Computed values

| crystal | symmetry | case | theory | result | measured |
|---|---|---|---|---|---|
| Ag₂Cl₅KNa₂ | I4/mmm | temperature: 300 | self-consistent phonons (a learned potential corrected by PBEsol, on DFT's structure as the potential relaxed it when warm) | lowest static phonon frequency in the superlattice at 300 K (SCPH, PBEsol-corrected potential) -68 cm^-1; static-limit frequency of the softest cell-doubling zone-boundary mode at 300 K from SCPH with a PBEsol-corrected interatomic potential -68 cm^-1; lowest optical phonon frequency at Γ in the static limit at 300 K from SCPH with a PBEsol-corrected interatomic potential 21 cm^-1; 300 K anharmonicity metric σ computed by SCPH with a machine-learned force field corrected to PBEsol 0.66; volume per atom at 300 K (SCPH, PBEsol-corrected ML potential) 23.51 Å³ per atom | - |
| Br₂Pb | P4₂/mnm | temperature: 300 | self-consistent phonons (a learned potential corrected by PBEsol, on DFT's structure as the potential relaxed it when warm) | lowest static phonon frequency in the superlattice at 300 K (SCPH, PBEsol-corrected potential) -8 cm^-1; static-limit frequency of the softest cell-doubling zone-boundary mode at 300 K from SCPH with a PBEsol-corrected interatomic potential 10 cm^-1; lowest optical phonon frequency at Γ in the static limit at 300 K from SCPH with a PBEsol-corrected interatomic potential -8 cm^-1; degree of anharmonicity σ at 300 K from SCPH, as relaxed with a machine-learning potential corrected to PBEsol 0.43; volume per atom at 300 K (SCPH, PBEsol-corrected ML potential) 37.55 Å³ per atom; vibrational free energy at 300 K (SCPH, PBEsol-corrected ML potential) -99.5 meV/atom | Br2Pb (Pnma): volume 30.32 Å³/atom (diffraction) |